When tetragonal CoAgO2 (P4/mmm, #123) (P = 16 GPa) is calculated with GGA-PBE (remark: not the ground state), the V/N is 10.4 Å^3/atom.
We ran WC on MoWO6 (P4mm) (+1.2% biaxial strain in the (110) plane) and found that its V/N is 14.2 Å^3/atom.
We ran DFT-LDA on tetragonal CaK2H2Cl2 (P4/mmm, #123) and found that its V/N is 23.8 Å^3/atom.
When cubic Li3OCl (Pm-3m, #221) is calculated with GGA-PBE, the V/N is 12.0 Å^3/atom.
When monoclinic Hg2Zn2SeTe3 (Cm, #8) is calculated with PET-OMAD-S (machine-learned potential), the V/N is 29.7 Å^3/atom.
When cubic CdSe (F-43m, #216) (P = 8 GPa) is calculated with r2SCAN meta-GGA, the V/N is 25.7 Å^3/atom. Measurements on CdSe (P63mc) at ambient pressure find a volume of 28.05 Å³/atom (diffraction).
We ran GGA-PBEsol on trigonal Mg2HgS2Se (P3m1, #156) and found that its V/N is 24.7 Å^3/atom.
We ran GGA-PBEsol on rhombohedral Co3GeSnS2 (R-3m, #166) (-1.5% (0001) biaxial strain) and found that its V/N is 13.7 Å^3/atom.
When hexagonal Sb4GeTe7 (P-3m1, #164) is calculated with DFT-LDA, the V/N is 30.4 Å^3/atom.
When spinel Co2SiO4 (+1.6% (110) biaxial strain) is calculated with rigid-ion Morse (force field), the V/N is 9.9 Å^3/atom. In the lab, unstrained Co2SiO4 (Pnma) shows a volume of 10.51 Å³/atom (55 K, diffraction).
When trigonal ordered GaSe0.75S0.25 (P3m1, #156) is calculated with r2SCAN+D3(BJ), the V/N is 23.8 Å^3/atom.
When trigonal ordered InSe0.75S0.25 (P3m1, #156) is calculated with r2SCAN+D3(BJ), the V/N is 28.9 Å^3/atom.
We ran MACE-MPA-0 (machine-learned potential) on tetragonal Mn7Co2Fe3 (P-4m2, #115) and found that its V/N is 10.8 Å^3/atom.
When monoclinic Se (C2/m, #12) (P = 1.5 GPa) is calculated with MACE-MPA-0 (machine-learned potential) (remark: doubtful: it relaxed to a cell whose proportions differ from the given one's by over 8%), the V/N is 22.9 Å^3/atom. Experimentally, Se (P21/c) at ambient pressure has a volume of 28.47 Å³/atom (173 K, diffraction).
We ran revPBE on tetragonal K5NBr2 (P4/mmm, #123) and found that its V/N is 37.0 Å^3/atom.
When SnCd3Zn2O6 (P3m1) is calculated with GGA-PBE, the V/N is 15.9 Å^3/atom.
We ran MACE-MPA-0 (machine-learned potential) on monoclinic LiNaI2O6 (Pc, #7) and found that its V/N is 18.6 Å^3/atom.
When rhombohedral BiAlO3 (R3c) is calculated with MACE-MPA-0 (machine-learned potential), the V/N is 11.6 Å^3/atom.
We ran GGA-PBE on orthorhombic BiPbO2Cl (Cmcm, #63) (-2% (100) biaxial strain) and found that its V/N is 20.3 Å^3/atom. As measured, unstrained BiPbO2Cl (Cmcm) has a volume of 19.49 Å³/atom (diffraction).
We ran GGA-PBE on monoclinic ReV11B8 (P2/m, #10) and found that its V/N is 10.0 Å^3/atom.
We ran MACE-MPA-0 (machine-learned potential) on Fe2PtPd (P4/mmm) and found that its V/N is 14.1 Å^3/atom.
When TiCoGa5 (P4/mmm) (at 12 GPa) is calculated with GGA-PBE, the V/N is 14.2 Å^3/atom.
We ran PBEsol+D3(BJ) on trigonal LiNa2F3 (P-3m1, #164) (-1% (0001) biaxial strain) and found that its V/N is 10.4 Å^3/atom.
We ran PET-OMAD-S (machine-learned potential) on tetragonal TcOsO6 (P4/mmm, #123) (+1% [001] uniaxial strain) and found that its V/N is 13.1 Å^3/atom.
We ran GGA-PBE on Rh (Fm-3m) and found that its V/N is 14.1 Å^3/atom. When it is measured, the volume is 13.75 Å³/atom (diffraction).
We ran PET-OMat-S (machine-learned potential) on MgTiGeO5 (Amm2) and found that its V/N is 11.4 Å^3/atom.
We ran GGA-PBEsol on orthorhombic NiSi (Pnma, #62) and found that its V/N is 11.8 Å^3/atom. Measurements on it find a volume of 12.10 Å³/atom (diffraction).
We ran MACE-MPA-0 (machine-learned potential) on orthorhombic Sc2O3 (Pbcn, #60) and found that its V/N is 11.5 Å^3/atom. In the lab, Sc2O3 (Ia-3) shows a volume of 11.80 Å³/atom (diffraction).
We ran PET-OMAD-S (machine-learned potential) on TaNbN2 (P3m1) and found that its V/N is 12.8 Å^3/atom.
We ran r2SCAN meta-GGA on rock salt CsH (Fm-3m, #225) and found that its V/N is 32.5 Å^3/atom. Experiment gives it a volume of 32.40 Å³/atom (diffraction).
We ran GGA-PBE on rhombohedral Mn6TeSe5 (R32, #155) and found that its V/N is 19.9 Å^3/atom.
When rhombohedral Ga4Cl7 (R-3m, #166) (P = 4 GPa) is calculated with GGA-PBEsol, the V/N is 21.9 Å^3/atom.